DFT results

CuAu-ordered In0.5Ga0.5Sb by r2SCAN meta-GGA → V/N 31.7 Å³ per atom
Y2TiAlO6 (P4/mmm) by SevenNet-l3i5 (machine-learned potential) → V/N 11.0 Å³ per atom
LaLuSc2O6 (P-3m1) by MACE-MPA-0 (machine-learned potential) → V/N 14.2 Å³ per atom
WTi3Te8 (Imm2) by rev-vdW-DF2 → V/N 26.7 Å³ per atom
antifluorite Mg2Pb, at 4.5 GPa by r2SCAN+SOC → V/N 24.1 Å³ per atom [experiment: Mg2Pb (Fm-3m) at ambient pressure: volume 26.38 Å³/atom (293 K, diffraction)]
anatase TiO2 (I41/amd), +1.5% biaxial strain in the (001) plane by rigid-ion Morse (force field) → V/N 11.5 Å³ per atom [experiment: unstrained TiO2 (I41/amd): volume 11.37 Å³/atom (298 K, diffraction)]
BaCu3O4 (Cmmm), (001)-plane biaxial strain: +2% by DFT-LDA → V/N 14.4 Å³ per atom [experiment: unstrained BaCu3O4 (Cmmm): volume 14.80 Å³/atom (diffraction)]
Li8TiO6 (R-3) by MACE-MPA-0 (machine-learned potential) → V/N 8.6 Å³ per atom
Ca2RuTaO6 (P4/mmm) by MACE-MPA-0 (machine-learned potential) → V/N 12.8 Å³ per atom
trigonal GeSb4Te7 by rVV10 → V/N 33.1 Å³ per atom
TaW7 (Cmmm) by MACE-MPA-0 (machine-learned potential) → V/N 16.3 Å³ per atom
KLaSn2Se6 (P4/mmm) by PET-OMAD-S (machine-learned potential) → V/N 29.1 Å³ per atom
NbVO5 (Pnma), +2.4% biaxial strain in the (001) plane by DFT (PBEsol) → V/N 16.8 Å³ per atom
Cd2SSe (R-3m) by optB88-vdW → V/N 22.6 Å³ per atom
Cs2CoSe2 (Ibam), -1.6% biaxial strain in the (100) plane by PET-OMat-S (machine-learned potential) (remark: not the ground state) → V/N 35.3 Å³ per atom
Ga4SnO8 (C2/m), (100)-plane biaxial strain: +3% by DFT (PBE) → V/N 12.4 Å³ per atom
Gd3Ag2Cd6 (Im-3m) by PBE+U → V/N 24.2 Å³ per atom
ZrPtS2Se2 (P3m1) by PBE+D3(BJ) → V/N 21.9 Å³ per atom
BaSnS3 (P3m1) by optB88-vdW → V/N 29.7 Å³ per atom
Sr2SbF (P4/mmm) by SevenNet-0 (machine-learned potential) → V/N 30.0 Å³ per atom
Tl3AsSe3 (R3m) by PET-OMat-S (machine-learned potential) → V/N 31.4 Å³ per atom [experiment: volume 28.50 Å³/atom (diffraction)]
LaAlO3 (I4/mcm) by MACE-MPA-0 (machine-learned potential) → V/N 11.2 Å³ per atom [experiment: LaAlO3 (Pm-3m): volume 11.11 Å³/atom (diffraction)]
SnSi2Ge3 (I-4m2), (001)-plane biaxial strain: -3% by DFT (PBE) → V/N 23.4 Å³ per atom
WCr3O8 (Cmmm), (001)-plane biaxial strain: -0.8% by DFT (PBEsol) → V/N 9.9 Å³ per atom